Relaxed structures from a DFT study of interstitial Au in AlF3 (R-3c)

They can include metastable forms and reference structures, such as a clean host or a free molecule. Learned potentials proposed many of the starting structures, and made any amorphous part.

A periodic cell (Al16AuF48, charge +3), relaxed in r2SCAN with forces of up to 0.41 eV/Å left:
65
Lattice="-4.884 -8.4593 0 -9.768 0 0 -4.884 -2.8198 -8.323" pbc="T T T"
Al -17.087 -7.103 -8.319
Al -14.578 -2.819 -8.257
Al -9.836 -2.848 -8.318
Al -12.206 -7.061 -8.214
F -11.298 -3.089 -7.35
F -14.242 -9.898 -7.291
F -16.102 -8.157 -7.291
F -11.2 -8.188 -7.272
F -13.665 -7.372 -7.267
F -8.779 -7.427 -7.296
F -6.879 -5.659 -7.304
F -11.742 -5.612 -7.317
F -13.702 -4.002 -7.292
F -8.815 -3.926 -7.311
F -6.317 -3.114 -7.267
F -9.235 -9.93 -7.218
Al -7.339 -4.235 -6.364
Al -14.698 -8.479 -6.259
Al -9.759 -8.539 -6.26
Al -12.243 -4.164 -6.32
F -13.105 -5.334 -5.266
F -8.463 -5.345 -5.324
F -10.804 -4.449 -5.293
F -10.791 -9.633 -5.193
F -15.692 -9.525 -5.177
F -13.245 -8.765 -5.242
F -10.301 -7.15 -5.227
F -15.086 -7.045 -5.172
F -5.946 -4.64 -5.166
F -7.799 -2.871 -5.198
F -12.697 -2.807 -5.223
F -8.376 -8.74 -5.142
Al -9.988 -5.68 -4.434
Al -14.462 -5.658 -4.258
Al -7.379 -9.862 -4.184
Al -12.288 -9.81 -4.243
F -9.398 -4.001 -3.326
F -13.557 -6.736 -3.17
F -4.423 -4.215 -3.172
F -11.744 -8.532 -3.126
F -6.942 -8.383 -3.11
F -8.531 -6.322 -3.129
F -11.114 -5.985 -3.15
Au -7.518 -4.563 -3.127
F -6.49 -2.782 -3.128
F -11.265 -2.424 -3.086
F -8.772 -1.71 -3.09
F -3.949 -1.74 -3.119
F -6.087 -5.907 -2.924
Al -12.176 -7.096 -2.07
Al -4.789 -2.855 -2.012
Al -9.879 -2.665 -1.996
Al -7.242 -7.259 -1.822
F -10.707 -7.394 -1.111
F -12.609 -5.664 -1.082
F -5.912 -3.957 -1.059
F -10.765 -3.895 -1.077
F -8.37 -3.235 -1.09
F -5.384 -1.467 -1.065
F -8.361 -8.262 -1.029
F -13.177 -8.171 -1.032
F -5.772 -7.347 -0.955
F -3.408 -3.163 -1.01
F -10.279 -1.323 -0.995
F -7.72 -5.77 -0.932

A periodic cell (Al16AuF48, charge +3, atomic moments summing to 2 μB), relaxed in r2SCAN with forces of up to 0.31 eV/Å left:
65
Lattice="-4.884 -8.4593 0 -9.768 0 0 -4.884 -2.8198 -8.323" pbc="T T T"
Al -14.706 -11.255 -8.318
Al -19.49 -11.244 -8.316
Al -17.086 -7.108 -8.315
Al -12.21 -7.049 -8.306
F -9.293 -9.861 -7.294
F -16.103 -8.174 -7.296
F -11.187 -8.141 -7.328
F -13.66 -7.393 -7.322
F -6.814 -5.672 -7.297
F -11.779 -5.619 -7.326
F -8.832 -3.953 -7.302
F -11.236 -3.118 -7.297
F -6.336 -3.065 -7.301
F -14.191 -9.907 -7.236
F -8.751 -7.339 -7.245
F -13.694 -3.907 -7.24
Al -7.328 -4.23 -6.529
Al -14.678 -8.456 -6.278
Al -9.758 -8.483 -6.277
Al -12.196 -4.209 -6.278
F -10.818 -9.562 -5.223
F -15.648 -9.5 -5.185
F -8.367 -8.8 -5.186
F -13.236 -8.696 -5.207
F -10.274 -7.114 -5.211
F -15.083 -6.991 -5.235
F -13.128 -5.339 -5.213
F -8.298 -5.326 -5.196
F -10.725 -4.589 -5.233
F -5.895 -4.519 -5.195
F -12.614 -2.845 -5.188
F -7.788 -2.842 -5.194
Al -17.094 -9.87 -4.187
Al -12.23 -9.637 -4.168
Al -9.959 -5.773 -4.173
Al -14.444 -5.738 -4.171
Au -7.327 -4.233 -3.623
F -6.921 -8.453 -3.119
F -11.7 -8.405 -3.074
F -13.638 -6.813 -3.078
F -8.753 -6.655 -3.145
F -6.277 -5.992 -3.109
F -11.298 -5.933 -3.087
F -9.381 -4.258 -3.108
F -4.517 -4.251 -3.145
F -11.185 -2.473 -3.121
F -6.324 -2.44 -3.105
F -8.716 -1.782 -3.146
F -3.872 -1.77 -3.12
Al -7.358 -7.156 -2.004
Al -12.21 -7.048 -1.987
Al -4.771 -2.794 -2
Al -9.846 -2.738 -2.001
F -7.732 -5.622 -1.124
F -5.912 -3.88 -1.116
F -8.33 -3.178 -1.122
F -5.332 -1.394 -1.051
F -13.167 -8.186 -1.016
F -8.355 -8.173 -1.003
F -5.87 -7.372 -1.048
F -10.746 -7.308 -1.018
F -12.715 -5.648 -1.021
F -10.772 -3.918 -1.041
F -3.395 -3.144 -0.993
F -10.227 -1.368 -0.998

A periodic cell (Al16AuF48, charge +1), relaxed in r2SCAN with forces of up to 0.10 eV/Å left:
65
Lattice="-4.884 -8.4593 0 -9.768 0 0 -4.884 -2.8198 -8.323" pbc="T T T"
Al -19.522 -11.269 -8.313
Al -14.668 -11.271 -8.313
Al -17.094 -7.066 -8.313
Al -12.21 -7.049 -8.295
F -14.207 -9.87 -7.292
F -9.305 -9.87 -7.292
F -16.105 -8.156 -7.294
F -11.193 -8.13 -7.309
F -13.656 -7.393 -7.312
F -8.769 -7.37 -7.293
F -6.901 -5.654 -7.273
F -11.785 -5.626 -7.309
F -13.653 -3.909 -7.294
F -8.771 -3.888 -7.279
F -6.306 -3.152 -7.276
F -11.22 -3.122 -7.292
Al -14.668 -8.466 -6.274
Al -9.754 -8.469 -6.273
Al -12.209 -4.211 -6.273
Al -7.328 -4.229 -6.29
F -10.785 -9.524 -5.252
F -15.065 -7.045 -5.255
F -15.649 -9.54 -5.215
F -13.231 -8.753 -5.226
F -8.332 -8.781 -5.214
F -10.223 -7.081 -5.226
F -13.179 -5.309 -5.228
F -8.38 -5.297 -5.229
F -10.782 -4.577 -5.25
F -5.88 -4.606 -5.224
F -12.65 -2.822 -5.217
F -7.728 -2.785 -5.229
Al -17.094 -9.869 -4.202
Al -12.217 -9.775 -4.208
Al -14.568 -5.681 -4.208
Al -9.847 -5.692 -4.208
F -6.904 -8.5 -3.12
F -11.789 -8.423 -3.14
F -13.609 -6.728 -3.143
F -8.74 -6.682 -3.133
F -6.197 -6.189 -3.134
F -11.232 -5.998 -3.14
F -9.582 -4.231 -3.13
Au -7.326 -4.232 -3.131
F -4.496 -4.231 -3.129
F -11.232 -2.464 -3.125
F -6.198 -2.277 -3.134
F -8.742 -1.778 -3.133
F -3.841 -1.733 -3.122
Al -7.332 -7.144 -2.056
Al -12.21 -7.049 -2.061
Al -9.847 -2.767 -2.056
Al -4.8 -2.777 -2.055
F -8.349 -8.163 -1.038
F -13.216 -8.135 -1.047
F -10.766 -7.374 -1.047
F -5.902 -7.395 -1.01
F -7.725 -5.673 -1.036
F -12.649 -5.634 -1.049
F -10.781 -3.879 -1.01
F -5.876 -3.853 -1.034
F -8.377 -3.161 -1.035
F -3.409 -3.145 -1.036
F -10.222 -1.377 -1.039
F -5.299 -1.411 -1.012

A periodic cell (Al16AuF48, charge -1), relaxed in r2SCAN:
65
Lattice="-4.884 -8.4593 0 -9.768 0 0 -4.884 -2.8198 -8.323" pbc="T T T"
Al -12.264 -7.064 -8.298
F -13.569 -3.812 -7.426
F -14.257 -9.853 -7.259
F -9.332 -9.846 -7.288
F -16.123 -8.15 -7.314
F -11.239 -8.118 -7.259
F -8.791 -7.383 -7.296
F -6.919 -5.667 -7.313
F -11.823 -5.632 -7.301
F -8.692 -3.834 -7.348
F -6.291 -3.179 -7.258
F -13.692 -7.325 -7.221
F -11.135 -3.198 -7.22
Al -9.801 -8.451 -6.253
Al -12.25 -4.226 -6.262
Al -7.312 -4.248 -6.269
Al -14.694 -8.442 -6.237
F -8.526 -5.316 -5.43
F -5.773 -4.559 -5.437
F -13.33 -5.237 -5.334
F -15.702 -9.514 -5.192
F -10.806 -9.546 -5.234
F -13.256 -8.8 -5.191
F -8.373 -8.779 -5.219
F -10.3 -7.074 -5.216
F -15.145 -7.038 -5.25
F -12.668 -2.789 -5.247
F -7.742 -2.826 -5.194
F -10.905 -4.634 -5.146
Al -7.385 -9.868 -4.172
Al -12.221 -9.836 -4.166
Al -9.787 -5.684 -4.182
Al -4.902 -5.687 -4.105
F -13.184 -6.582 -3.484
F -8.844 -6.885 -3.231
Au -7.046 -4.798 -3.179
F -9.502 -4.155 -3.206
F -7.038 -8.554 -3.067
F -11.742 -8.475 -3.095
F -4.309 -4.218 -3.089
F -11.259 -2.474 -3.127
F -6.281 -2.37 -3.095
F -3.927 -1.765 -3.147
F -8.76 -1.743 -3.111
F -11.017 -5.961 -2.932
F -5.488 -6.886 -2.828
Al -12.194 -7.02 -2.114
Al -7.278 -7.004 -2.129
Al -9.829 -2.789 -2.09
Al -4.866 -2.83 -2.057
F -13.393 -8 -1.195
F -8.449 -8.075 -1.116
F -12.692 -5.61 -1.079
F -8.386 -3.17 -1.05
F -10.234 -1.379 -1.064
F -10.8 -3.885 -1.047
F -3.435 -3.114 -1.021
F -5.314 -1.414 -1.018
F -10.918 -7.424 -0.929
F -5.855 -3.842 -0.914
F -7.935 -5.711 -0.816
F -6.15 -7.379 -0.747
Al -9.766 -8.442 -0.007
Al -4.933 -8.413 -0.02
Al -2.468 -4.239 -0.013

A periodic cell (Al16AuF48, atomic moments summing to 0.7 μB), relaxed in r2SCAN:
65
Lattice="-4.884 -8.4593 0 -9.768 0 0 -4.884 -2.8198 -8.323" pbc="T T T"
Al -19.529 -11.274 -8.317
Al -14.66 -11.275 -8.319
Al -17.094 -7.057 -8.319
Al -12.21 -7.049 -8.31
F -14.225 -9.87 -7.294
F -9.316 -9.869 -7.292
F -16.1 -8.147 -7.295
F -11.192 -8.118 -7.294
F -13.65 -7.399 -7.302
F -8.761 -7.387 -7.294
F -11.795 -5.633 -7.293
F -6.91 -5.646 -7.293
F -13.645 -3.895 -7.293
F -8.76 -3.882 -7.294
F -6.305 -3.158 -7.286
F -11.217 -3.133 -7.294
Al -14.66 -8.463 -6.269
Al -9.762 -8.463 -6.267
Al -12.21 -4.221 -6.268
Al -7.326 -4.23 -6.277
F -10.792 -9.513 -5.261
F -15.053 -7.041 -5.271
F -8.413 -5.335 -5.314
F -10.782 -4.589 -5.268
F -5.828 -4.618 -5.31
F -7.739 -2.737 -5.31
F -15.659 -9.528 -5.213
F -13.234 -8.762 -5.221
F -8.339 -8.795 -5.212
F -10.216 -7.078 -5.221
F -13.178 -5.304 -5.213
F -12.633 -2.823 -5.214
Al -17.095 -9.869 -4.185
Al -12.218 -9.805 -4.2
Al -14.593 -5.666 -4.2
Al -9.82 -5.677 -4.201
F -11.819 -8.411 -3.157
F -13.586 -6.708 -3.157
F -11.225 -6.028 -3.155
F -6.935 -8.51 -3.104
F -8.764 -6.721 -3.133
F -6.13 -6.304 -3.133
F -9.719 -4.23 -3.132
Au -7.326 -4.231 -3.13
F -4.452 -4.231 -3.129
F -11.228 -2.43 -3.106
F -6.133 -2.159 -3.129
F -3.822 -1.753 -3.111
F -8.767 -1.735 -3.132
Al -7.333 -7.114 -2.063
Al -12.21 -7.049 -2.078
Al -9.821 -2.781 -2.064
Al -4.826 -2.793 -2.062
F -10.774 -7.39 -1.051
F -12.633 -5.634 -1.052
F -8.352 -8.159 -1.048
F -13.222 -8.121 -1.049
F -5.91 -7.401 -0.994
F -7.738 -5.722 -0.953
F -10.785 -3.869 -1
F -3.415 -3.152 -1.042
F -8.411 -3.124 -0.953
F -10.214 -1.379 -1.043
F -5.287 -1.416 -0.995
F -5.825 -3.839 -0.948

A periodic cell (Al16AuF48, charge +2, atomic moments summing to 1 μB), relaxed in r2SCAN with forces of up to 0.15 eV/Å left:
65
Lattice="-4.884 -8.4593 0 -9.768 0 0 -4.884 -2.8198 -8.323" pbc="T T T"
Al -19.517 -11.27 -8.321
Al -14.692 -11.26 -8.293
Al -17.079 -7.073 -8.312
Al -12.22 -7.053 -8.259
F -14.197 -9.872 -7.29
F -9.332 -9.87 -7.292
F -16.116 -8.181 -7.307
F -11.206 -8.132 -7.292
F -13.684 -7.384 -7.331
F -8.771 -7.369 -7.301
F -6.891 -5.66 -7.272
F -11.776 -5.622 -7.31
F -13.655 -3.913 -7.287
F -8.806 -3.898 -7.253
F -11.239 -3.104 -7.291
F -6.326 -3.15 -7.3
Al -14.69 -8.479 -6.294
Al -9.75 -8.469 -6.265
Al -12.196 -4.207 -6.274
Al -7.34 -4.225 -6.328
F -13.242 -8.719 -5.259
F -15.085 -7.052 -5.278
F -15.648 -9.548 -5.211
F -10.783 -9.519 -5.209
F -8.327 -8.796 -5.213
F -10.205 -7.066 -5.226
F -13.143 -5.327 -5.223
F -8.319 -5.272 -5.167
F -10.756 -4.557 -5.236
F -5.873 -4.602 -5.218
F -12.66 -2.842 -5.207
F -7.694 -2.804 -5.182
Al -14.53 -5.725 -4.269
Al -12.259 -9.712 -4.23
Al -9.839 -5.688 -4.202
Al -12.21 -1.435 -4.207
F -11.806 -8.379 -3.161
F -6.341 -6.189 -3.231
F -8.763 -1.759 -3.154
F -6.926 -8.542 -3.097
F -13.661 -6.709 -3.117
F -8.761 -6.692 -3.103
F -11.232 -5.945 -3.133
F -9.373 -4.23 -3.131
Au -7.091 -4.225 -3.134
F -4.614 -4.231 -3.132
F -11.226 -2.518 -3.14
F -3.891 -1.757 -3.147
F -6.348 -2.274 -3.029
Al -12.211 -7.024 -2.056
Al -9.839 -2.771 -2.062
Al -7.373 -7.206 -2.031
Al -4.761 -2.736 -1.993
F -5.898 -7.399 -1.052
F -12.664 -5.612 -1.062
F -7.689 -5.65 -1.086
F -8.319 -3.186 -1.096
F -8.359 -8.196 -1.002
F -13.21 -8.122 -1.048
F -10.767 -7.367 -1.049
F -10.756 -3.902 -1.028
F -5.869 -3.853 -1.04
F -3.375 -3.127 -1.034
F -10.204 -1.392 -1.038
F -5.316 -1.402 -0.994

A periodic cell (Al16AuF48, charge +3, atomic moments summing to 2 μB), relaxed in r2SCAN with forces of up to 0.23 eV/Å left:
65
Lattice="-4.884 -8.4593 0 -9.768 0 0 -4.884 -2.8198 -8.323" pbc="T T T"
Al -17.106 -7.098 -8.315
Al -14.613 -2.825 -8.272
Al -9.838 -2.829 -8.322
Al -12.2 -7.073 -8.22
F -14.229 -9.89 -7.293
F -16.118 -8.161 -7.294
F -11.208 -8.181 -7.281
F -13.677 -7.381 -7.308
F -8.795 -7.395 -7.292
F -6.901 -5.664 -7.271
F -11.792 -5.612 -7.347
F -13.705 -3.982 -7.293
F -8.829 -3.92 -7.309
F -11.283 -3.103 -7.328
F -9.278 -9.913 -7.246
F -6.312 -3.148 -7.238
Al -7.378 -4.227 -6.368
Al -14.704 -8.481 -6.271
Al -9.762 -8.518 -6.262
Al -12.25 -4.183 -6.311
F -13.18 -5.316 -5.259
F -10.824 -4.542 -5.301
F -10.8 -9.593 -5.209
F -15.684 -9.542 -5.194
F -13.254 -8.753 -5.241
F -8.363 -8.749 -5.181
F -10.263 -7.124 -5.215
F -15.098 -7.043 -5.209
F -8.427 -5.279 -5.23
F -7.787 -2.86 -5.177
F -12.7 -2.82 -5.232
F -6.054 -4.647 -5.05
Al -9.971 -5.688 -4.322
Al -7.385 -9.87 -4.215
Al -12.277 -9.779 -4.234
Al -14.489 -5.714 -4.207
F -9.528 -4.096 -3.294
F -13.573 -6.784 -3.162
F -11.761 -8.52 -3.104
F -6.944 -8.448 -3.136
F -8.588 -6.402 -3.132
F -11.19 -6.006 -3.13
Au -7.458 -4.445 -3.122
F -4.488 -4.247 -3.144
F -6.402 -2.606 -3.13
F -11.317 -2.45 -3.103
F -8.788 -1.771 -3.128
F -3.952 -1.739 -3.149
F -6.121 -6.063 -2.967
Al -9.932 -2.707 -2.055
Al -12.201 -7.094 -2.046
Al -4.791 -2.819 -2.028
Al -7.281 -7.237 -1.94
F -8.347 -3.316 -1.208
F -10.742 -7.376 -1.078
F -12.651 -5.658 -1.067
F -10.783 -3.9 -1.058
F -5.927 -3.93 -1.085
F -5.366 -1.444 -1.055
F -13.21 -8.171 -1.032
F -8.38 -8.205 -1.046
F -5.868 -7.401 -0.952
F -7.703 -5.692 -1.033
F -3.415 -3.155 -1.02
F -10.246 -1.376 -1.002

A periodic cell (Al16AuF48, charge +3, atomic moments summing to 2 μB), relaxed in r2SCAN with forces of up to 0.21 eV/Å left:
65
Lattice="-4.884 -8.4593 0 -9.768 0 0 -4.884 -2.8198 -8.323" pbc="T T T"
Al -12.144 -7.172 -8.27
Al -17.029 -7.076 -8.295
Al -9.575 -2.791 -8.186
F -13.398 -3.808 -7.546
F -9.303 -9.898 -7.322
F -14.175 -9.782 -7.339
F -16.076 -8.182 -7.303
F -11.167 -8.202 -7.269
F -8.744 -7.395 -7.331
F -13.625 -7.332 -7.305
F -6.841 -5.655 -7.289
F -11.732 -5.632 -7.322
F -6.306 -3.168 -7.254
F -8.678 -3.884 -7.187
F -11.065 -3.178 -7.225
Al -14.664 -8.415 -6.255
Al -9.707 -8.463 -6.245
Al -7.264 -4.284 -6.201
Al -12.107 -4.241 -6.142
F -13.207 -8.759 -5.278
F -15.117 -7.022 -5.254
F -13.218 -5.293 -5.289
F -10.725 -9.565 -5.199
F -15.613 -9.54 -5.207
F -8.293 -8.777 -5.221
F -10.18 -7.046 -5.228
F -8.239 -5.367 -5.188
F -10.688 -4.558 -5.179
F -5.814 -4.502 -5.236
F -12.636 -2.81 -5.25
F -7.688 -2.862 -5.126
Al -12.227 -9.814 -4.3
Al -17.079 -9.841 -4.196
Al -9.679 -5.657 -4.19
Al -4.915 -5.635 -4.239
F -11.844 -8.368 -3.235
F -13.65 -6.652 -3.23
F -6.327 -5.948 -3.165
F -4.45 -4.23 -3.2
F -11.245 -2.522 -3.175
F -6.875 -8.471 -3.114
F -8.783 -6.761 -3.127
F -11.125 -5.908 -3.124
F -9.266 -4.22 -3.134
F -8.736 -1.725 -3.116
F -3.873 -1.743 -3.116
F -6.323 -2.231 -2.883
Al -12.237 -6.894 -2.258
Al -9.866 -2.853 -2.17
Al -7.335 -7.027 -2.148
Al -4.702 -2.931 -2.095
F -13.428 -8.076 -1.293
F -8.354 -8.114 -1.064
F -10.968 -7.772 -1.073
F -7.775 -5.604 -1.087
F -5.867 -3.888 -1.06
F -3.309 -3.222 -1.094
F -8.269 -3.087 -1.06
F -10.165 -1.42 -1.052
F -5.966 -7.322 -1.034
F -12.57 -5.694 -1.04
F -10.695 -3.935 -1.041
Au -7.213 -1.268 -1.047
F -5.111 -1.583 -0.827
Al -5.034 -8.391 -0.02

A periodic cell (Al16AuF48, charge +3, atomic moments summing to 2 μB), relaxed in r2SCAN with forces of up to 0.21 eV/Å left:
65
Lattice="-4.884 -8.4593 0 -9.768 0 0 -4.884 -2.8198 -8.323" pbc="T T T"
F -6.907 -5.666 -7.395
F -14.19 -9.894 -7.271
F -16.111 -8.155 -7.317
F -11.201 -8.128 -7.293
F -13.657 -7.381 -7.273
F -8.748 -7.329 -7.339
F -11.753 -5.674 -7.326
F -13.683 -3.89 -7.27
F -8.853 -3.888 -7.295
F -6.332 -3.225 -7.306
F -11.259 -3.125 -7.293
F -9.478 -9.948 -7.139
Al -7.467 -4.362 -6.404
Al -14.677 -8.495 -6.3
Al -9.746 -8.271 -6.289
Al -12.156 -4.315 -6.321
F -5.865 -4.793 -5.389
F -15.689 -9.588 -5.239
F -13.226 -8.828 -5.22
F -8.358 -8.793 -5.223
F -15.102 -7.157 -5.182
F -10.215 -6.939 -5.243
F -13.248 -5.298 -5.213
F -8.349 -5.263 -5.215
F -10.81 -4.499 -5.188
F -12.776 -2.815 -5.219
F -7.384 -2.825 -5.201
Au -5.13 -2.827 -5.215
F -10.746 -9.314 -5.053
Al -7.272 -9.768 -4.111
Al -14.632 -5.826 -4.144
Al -9.795 -5.593 -4.13
Al -12.34 -9.72 -4.022
F -4.615 -4.125 -3.314
F -8.775 -6.7 -3.151
F -9.311 -4.188 -3.159
F -3.919 -1.738 -3.168
F -6.871 -8.41 -3.104
F -13.634 -6.749 -3.085
F -6.32 -5.957 -3.141
F -11.233 -5.921 -3.115
F -11.253 -2.496 -3.141
F -6.344 -2.385 -3.098
F -8.847 -1.725 -3.127
F -11.779 -8.403 -3.045
Al -7.367 -7.018 -2.075
Al -9.806 -2.855 -2.081
Al -12.186 -6.991 -2.034
Al -4.904 -2.768 -1.978
F -8.35 -8.132 -1.053
F -12.738 -5.631 -1.052
F -7.796 -5.632 -1.053
F -10.77 -3.968 -1.09
F -5.9 -3.906 -1.071
F -3.432 -3.166 -1.117
F -10.245 -1.433 -1.067
F -13.195 -8.106 -1.005
F -5.905 -7.355 -1.031
F -10.771 -7.287 -1.01
F -8.35 -3.131 -1.049
F -5.359 -1.363 -1.033
Al -14.662 -8.482 -0.128
Al -12.189 -4.269 -0.072
Al -9.809 -8.402 -0.023
Al -7.365 -4.247 -0.03

A periodic cell (Al16AuF48, charge +2, atomic moments summing to 1 μB), relaxed in r2SCAN with forces of up to 0.26 eV/Å left:
65
Lattice="-4.884 -8.4593 0 -9.768 0 0 -4.884 -2.8198 -8.323" pbc="T T T"
Al -17.105 -7.104 -8.288
Al -9.804 -2.815 -8.263
Al -4.882 -2.815 -8.27
Al -12.218 -7.052 -8.233
F -14.198 -9.887 -7.26
F -9.298 -9.89 -7.26
F -16.109 -8.184 -7.28
F -11.2 -8.172 -7.314
F -13.661 -7.428 -7.288
F -8.779 -7.388 -7.252
F -6.902 -5.676 -7.284
F -13.668 -3.933 -7.262
F -11.791 -5.648 -7.246
F -8.785 -3.887 -7.213
F -11.23 -3.138 -7.239
F -6.326 -3.145 -7.213
Al -14.687 -8.505 -6.253
Al -9.766 -8.504 -6.251
Al -7.332 -4.281 -6.301
Al -12.223 -4.225 -6.229
F -15.671 -9.574 -5.199
F -10.806 -9.561 -5.221
F -13.25 -8.808 -5.202
F -8.363 -8.808 -5.161
F -15.074 -7.095 -5.23
F -10.283 -7.126 -5.214
F -13.193 -5.319 -5.172
F -8.378 -5.336 -5.182
F -5.924 -4.674 -5.197
F -10.787 -4.59 -5.183
F -12.677 -2.85 -5.179
F -7.691 -2.906 -5.035
Al -12.216 -9.735 -4.152
Al -9.883 -5.769 -4.206
Al -14.58 -5.746 -4.203
Al -12.218 -1.448 -4.177
F -6.899 -8.561 -3.075
F -11.784 -8.384 -3.123
F -13.634 -6.722 -3.091
F -8.755 -6.725 -3.122
F -6.264 -6.213 -3.143
F -11.228 -5.97 -3.081
F -9.422 -4.272 -3.089
Au -7.366 -4.223 -3.112
F -4.734 -4.244 -3.109
F -11.198 -2.529 -3.127
F -8.741 -1.788 -3.072
F -3.839 -1.783 -3.083
F -6.24 -2.252 -3.042
Al -7.341 -7.211 -2.035
Al -12.225 -7.05 -2.014
Al -4.811 -2.754 -1.988
Al -9.877 -2.74 -1.982
F -7.698 -5.605 -1.144
F -13.236 -8.162 -1.028
F -8.369 -8.163 -0.996
F -10.788 -7.386 -0.999
F -5.922 -7.396 -0.974
F -12.685 -5.656 -1.01
F -10.787 -3.918 -1.011
F -5.933 -3.829 -1.02
F -8.384 -3.17 -1.014
F -3.428 -3.196 -1.02
F -10.275 -1.379 -0.98
F -5.301 -1.411 -0.951

A periodic cell (Al16AuF48, charge +2, atomic moments summing to 1 μB), relaxed in r2SCAN with forces of up to 0.27 eV/Å left:
65
Lattice="-4.884 -8.4593 0 -9.768 0 0 -4.884 -2.8198 -8.323" pbc="T T T"
Al -9.816 -2.867 -8.322
Al -4.933 -2.826 -8.318
F -9.396 -9.846 -7.37
F -14.263 -9.898 -7.299
F -16.147 -8.139 -7.271
F -11.273 -8.132 -7.283
F -8.827 -7.352 -7.317
F -13.692 -7.332 -7.325
F -6.918 -5.654 -7.295
F -11.794 -5.631 -7.323
F -13.682 -3.901 -7.325
F -8.83 -3.939 -7.299
F -6.385 -3.165 -7.34
F -11.258 -3.124 -7.287
Al -14.654 -8.454 -6.397
Al -9.802 -8.442 -6.305
Al -12.243 -4.248 -6.293
Al -7.393 -4.241 -6.291
F -13.212 -8.833 -5.295
F -8.349 -8.836 -5.304
F -10.727 -9.575 -5.246
F -10.223 -7.076 -5.21
F -15.077 -7.039 -5.216
F -13.265 -5.312 -5.238
F -8.363 -5.312 -5.219
F -10.825 -4.568 -5.241
F -5.946 -4.509 -5.243
F -12.708 -2.868 -5.225
F -7.79 -2.816 -5.248
F -15.675 -9.502 -5.13
Al -9.819 -5.633 -4.218
Al -4.939 -5.492 -4.22
Al -7.225 -1.463 -4.243
Al -2.646 -1.492 -4.199
Au -14.73 -8.469 -3.358
F -11.864 -8.453 -3.182
F -7.203 -8.453 -3.166
F -6.33 -6.054 -3.17
F -9.407 -4.208 -3.173
F -8.853 -6.657 -3.104
F -13.643 -6.617 -3.095
F -11.246 -5.956 -3.146
F -4.48 -4.208 -3.126
F -6.356 -2.527 -3.134
F -11.238 -2.403 -3.126
F -8.712 -1.804 -3.123
F -4.009 -1.761 -3.143
Al -7.48 -7.003 -2.051
Al -12.143 -7.019 -2.049
Al -9.828 -2.923 -2.045
Al -4.942 -2.834 -2.047
F -13.277 -8.116 -1.122
F -5.962 -7.445 -1.138
F -5.914 -3.945 -1.056
F -8.362 -3.165 -1.068
F -3.477 -3.142 -1.062
F -10.202 -1.423 -1.097
F -8.391 -8.139 -1.027
F -10.77 -7.395 -1.045
F -12.662 -5.653 -1.026
F -7.812 -5.621 -1.029
F -10.829 -3.948 -1.041
F -5.396 -1.429 -1.042
Al -7.34 -4.213 -0.014
Al -2.508 -4.225 -0.003

A periodic cell (Al16AuF48, charge -1), relaxed in r2SCAN with forces of up to 0.16 eV/Å left:
65
Lattice="-4.884 -8.4593 0 -9.768 0 0 -4.884 -2.8198 -8.323" pbc="T T T"
Al -12.19 -7.033 -8.26
Al -4.926 -2.798 -8.254
Al -7.298 -7.02 -8.202
Al -9.722 -2.827 -8.24
F -8.551 -3.802 -7.389
F -6.751 -5.583 -7.272
F -13.601 -3.853 -7.325
F -14.181 -9.873 -7.224
F -9.33 -9.833 -7.233
F -16.025 -8.077 -7.175
F -11.179 -8.111 -7.223
F -13.606 -7.425 -7.223
F -8.73 -7.342 -7.154
F -11.742 -5.629 -7.235
F -6.321 -3.1 -7.229
F -11.056 -3.261 -7.078
Al -14.587 -8.509 -6.159
Al -9.763 -8.448 -6.17
Al -12.298 -4.243 -6.198
Al -7.281 -4.272 -6.105
F -13.447 -5.457 -5.508
F -8.947 -4.993 -5.484
F -12.675 -2.707 -5.26
F -15.636 -9.587 -5.159
F -13.131 -8.867 -5.157
F -8.311 -8.726 -5.154
F -5.586 -4.005 -5.224
F -10.732 -9.56 -5.138
F -10.252 -7.084 -5.089
F -7.761 -2.855 -5.08
F -14.974 -7.229 -5.036
F -6.925 -5.69 -4.955
F -11.196 -4.666 -4.868
Al -5.189 -5.571 -4.372
Al -7.338 -9.811 -4.12
Al -9.841 -5.614 -4.119
Al -7.267 -1.445 -4.073
F -8.613 -6.559 -3.207
F -6.844 -8.383 -3.11
F -13.485 -6.936 -3.11
Au -13.318 -4.361 -3.065
F -9.388 -4.181 -3.097
F -11.21 -2.412 -3.066
F -11.659 -8.558 -2.982
F -6.285 -2.526 -3.03
F -8.725 -1.734 -3.026
F -3.883 -1.508 -3.012
F -11.059 -6.083 -2.878
F -6.093 -5.928 -2.832
Al -7.29 -6.989 -2.054
Al -12.207 -7.134 -1.965
Al -9.774 -2.789 -2.02
Al -4.836 -2.741 -1.965
F -8.424 -8.012 -1.111
F -13.256 -8.161 -0.964
F -7.753 -5.598 -0.993
F -10.811 -3.897 -1.033
F -5.88 -3.851 -0.951
F -8.362 -3.156 -0.962
F -10.224 -1.406 -0.982
F -5.949 -7.396 -0.934
F -5.351 -1.378 -0.946
F -10.848 -7.438 -0.829
F -12.589 -5.702 -0.828
F -3.446 -2.995 -0.749
